Calculated properties

Within DFT-r2SCAN, ordered Mg0.25Cd1.75C in #215 is found to have a volume of 16 Å³ per atom.
La5Ga in Cmmm was studied in r²SCAN+D3(BJ)-ATM, where its volume equals 31 Å³ per atom.
Within PET-MAD-S 1.6 (machine-learned potential), zircon-type hafnium silicate (uniaxial [110] strain of -3%) is found to have a volume of 11 Å³ per atom. Measurements on unstrained HfSiO4 (I41/amd) find a volume of 10.73 Å³/atom (diffraction).
NiPt2Zr in #123 was studied in EAM (force field) (remark: doubtful: it relaxed to a cell whose proportions differ from the given one's by over 8%), where its volume equals 16 Å³ per atom.
ordered Mg0.25Hg0.25Zn0.5Se in #156 was studied in BEEF-vdW, where its volume equals 27 Å³ per atom.
La2PoSSe in #8 was studied in DFT (LDA), where its volume equals 31 Å³ per atom.
AlGeSrZn2 in #42 was studied in DFT-HSE06, where its volume equals 21 Å³ per atom.
Within PET-MAD-S 1.6 (machine-learned potential), Mg2SSe4TeZn4 in #8 is found to have a volume of 24 Å³ per atom.
Within vdW-DF3-opt2, CaScCu2Pb2 in P-3m1 (+0.5% biaxial strain in the (0001) plane) is found to have a volume of 22 Å³ per atom.
Sb2Se2Te in #160 (uniaxial [1-100] strain of +1.2%) was studied in r²SCAN+D3(BJ), where its volume equals 29 Å³ per atom. In the lab, unstrained Sb2Se2Te (R3m) shows a volume of 28.79 Å³/atom (diffraction).
Cd2Hg4S5Se in #8 was studied in DFT-r2SCAN, where its volume equals 26 Å³ per atom.
ditantalum silicide in #140 was studied in DFT-r2SCAN, where its volume equals 16 Å³ per atom.
IrPrPt in #74 was studied in DFT-r2SCAN, where its volume equals 19 Å³ per atom.
SiTaTi in #129 was studied in SCAN, where its volume equals 16 Å³ per atom.
Within DFT-HSE06, AgAuNi2 in #225 (remark: doubtful) is found to have a volume of 14 Å³ per atom.
Within WC, Cl2Pb2Te in #164 is found to have a volume of 30 Å³ per atom.
Within MS-PBEl, La2NiSi3 in #25 is found to have a volume of 21 Å³ per atom.
Within PET-OMat-S (machine-learned potential), Mn6NbTa2V3 in #65 (+3% (010) biaxial strain) is found to have a volume of 14 Å³ per atom.
Au3VY2 in #166 was studied in DFT-HSE06, where its volume equals 21 Å³ per atom.
Within r²SCAN+rVV10, ISbZn in #63 is found to have a volume of 34 Å³ per atom.
HgSe3Zn2 in #24 was studied in OFR2, where its volume equals 22 Å³ per atom.
Mo2Ta in #129 was studied in DFT-PBEsol, where its volume equals 16 Å³ per atom.
InPdPtZr in #44 was studied in DFT-r2SCAN, where its volume equals 18 Å³ per atom.
InSbSeTe2 in C2/m (+1% uniaxial strain along [010]) was studied in rVV10, where its volume equals 32 Å³ per atom.
Au2InGaTe4 in I-42m was studied in DFT-PBEsol, where its volume equals 31 Å³ per atom.
BiGa2Sb5Sn2Zn2 in #5 was studied in DFT-PBEsol, where its volume equals 31 Å³ per atom.
Within MS2, ordered Ba0.25Ca0.75Te in #221 is found to have a volume of 36 Å³ per atom.
Within optB86b-vdW, S2Sb2Te in #166 (+0.75% (0001) biaxial strain) is found to have a volume of 27 Å³ per atom.
C2Si3 in #8 (+0.8% (001) biaxial strain) was studied in PET-OMAD-S (machine-learned potential), where its volume equals 12 Å³ per atom.
Within DFT (LDA), Cs2GeHgSe4 in #121 is found to have a volume of 30 Å³ per atom.
BiNY2 in #129 (+1% (110) biaxial strain) was studied in DFT-PBEsol, where its volume equals 23 Å³ per atom.
Within DFT-HSE06, Al2BiLaO6 in #44 (uniaxial [100] strain of -1.5%) is found to have a volume of 11 Å³ per atom.